compound  space group  case  functional  remark  result  expt.
CsAgSe4  P212121  neutral Se vacancy (next to 1 Ag and 1 Se), 24-atom cell  HSE06 hybrid DFT  -  calculated largest E<sub>g</sub> near the Fermi energy 1.843 eV; calculated energy separation between the highest filled and lowest empty states 1.843 eV  undoped CsAgSe4 (P212121): band gap = 1.63 eV (optical diffuse reflectance)
Ru5NiAl6  P4/mmm  Mo substituting for Ru (site 2 of 3), 1 in 20  r2SCAN meta-GGA  -  electronic density of states near the Fermi level (within about 0.4 eV) 0.564 states/eV per atom  -
K<sub>2</sub>BaTa<sub>3</sub>O<sub>9</sub>  P-3m1  neutral K vacancy, 30-atom host supercell, chemical potentials taken from the elemental phases  HSE06 hybrid DFT  doubtful: it includes the strain energy of another functional's geometry  energy of formation 1.3 eV  -
Y<sub>2</sub>GeMoO<sub>8</sub>  I-4  In on the Ge site, 1 out of 4  r2SCAN+D3(BJ)  -  ΔE<sub>sub</sub> 3.4 eV  -